AlBNP in Pmm2, no. 25, (010) in-plane biaxial strain of -1%
functional: r²SCAN+D4
density of states within about 0.2 eV of the Fermi energy: 0.143 states/eV per atom
strain-induced change in total energy: 1.837 meV atom⁻¹
mean biaxial stress (tension positive): -2.552 GPa

LaSbS₂F₂ in Pmn2₁, no. 31, (001) in-plane biaxial strain of +1.5%
functional: r2SCAN
strain-induced change in total energy: 2.935 meV atom⁻¹
mean biaxial stress (tension positive): 1.567 GPa

CaB₂SiO₆ in R3̄, no. 148, (112̄0) in-plane biaxial strain of -1%
functional: r2SCAN
volume: 9.3 Å^3/atom

In₄Al₂AsPSb₄ in C2, no. 5
functional: AM05
remark: doubtful: it includes the strain energy of another functional's geometry
formation energy from the elements: -0.12 eV per atom

Ta3Mo in Immm, on the lattice of Zr3Mo
functional: LDA
density of states within about 0.2 eV of the Fermi energy: 1.106 states/eV per atom
avg. Fermi velocity v_F: 3.791 10⁵ m/s

BaLaPt2Zn2 in P-3m1
functional: BLYP
bulk modulus B: 60 GPa

1T-HfSe2 in P-3m1
functional: r²SCAN+rVV10
calculated direct band gap: 1.766 eV
measured: smallest direct gap 2.02 eV (1T, reflectivity)

Ge₁₃C in I4̄m2, no. 119, (001) in-plane biaxial strain of +1%
functional: HISS
remark: doubtful
calculated direct band gap: 0.375 eV

NbCuCo4 in F-43m
functional: SOGGA
formation energy from the elements: -0.07 eV per atom

MnCo₃Ga₄ in P4/mmm, no. 123, uniaxial strain ∥ [001]: +2%
functional: PET-OMat-S (machine-learned potential)
remark: doubtful: it relaxed to a cell whose proportions differ from the given one's by over 8%
minimum optical phonon frequency ω_min at the Γ point (imaginary modes negative): 77.72 cm^-1

Ti₂V₂Ir in I4/mmm, no. 139
functional: GAM
density of states within about 0.2 eV of the Fermi energy: 1.075 states/eV per atom

Mo₃Ag in P2/m, no. 10
functional: r2SCAN
volume: 16.0 Å^3/atom

CaRh2GaSi in I4mm, at 10 GPa
functional: optB88-vdW
density of states within about 0.2 eV of the Fermi energy: 0.412 states/eV per atom

Cu3PSe4 in P-43m, -1% biaxial strain in the (001) plane
functional: SevenNet-l3i5 (machine-learned potential)
volume: 20.9 Å^3/atom
measured: unstrained Cu3PSe4 (Pmn21): volume 20.39 Å³/atom (diffraction)

Mg2CdZnSe4 in P-4m2, +2% biaxial strain in the (110) plane
functional: r2SCAN
strain-induced change in total energy: 3.239 meV atom⁻¹
mean biaxial stress (tension positive): 0.980 GPa

InSiCN in P3m1, no. 156
functional: PET-OMat-S (machine-learned potential)
bulk modulus B: 157 GPa